Simulation summary

Cd4TeSe3 in P-43m / r²SCAN / volume: 30 Å³ per atom
Gd1 K1 O2 in R-3m, no. 166 / GGA-PBEsol / volume: 16 Å³ per atom
Cd2 Mg1 O6 Zn3 in Cm, no. 8 / GGA-PBE / volume: 14 Å³ per atom
Cu3Au-type AuAg3 / GGA-PBE / volume: 18 Å³ per atom
CdInGaS4 in Ama2 / r²SCAN / volume: 25 Å³ per atom [experiment: CdInGaS4 (P3m1): volume = 24.13 Å³/atom (diffraction)]
gamma-TiCu in P4/nmm / MACE-MPA-0 (machine-learned potential) / volume: 14 Å³ per atom [experiment: volume = 14.22 Å³/atom (diffraction)]
Mo1 Si6 W2 in Immm, no. 71 / GGA-PBE / volume: 14 Å³ per atom
Al1 Ga2 In1 O6 in Cm, no. 8 / MACE-MPA-0 (machine-learned potential) / volume: 11 Å³ per atom
CdI2-type iron dibromide in P-3m1, no. 164 / rVV10 / volume: 25 Å³ per atom [experiment: volume = 25.63 Å³/atom (293 K, diffraction)]
As1 Ge2 P3 Zn2 in C2, no. 5 / GGA-PBE / volume: 21 Å³ per atom
Co1 Ni1 Pt2 Si2 in R3m, no. 160 / GGA-PBEsol / volume: 13 Å³ per atom
Bi1 Ge2 Sb1 Te5 in Cm, no. 8 / GGA-PBE / volume: 33 Å³ per atom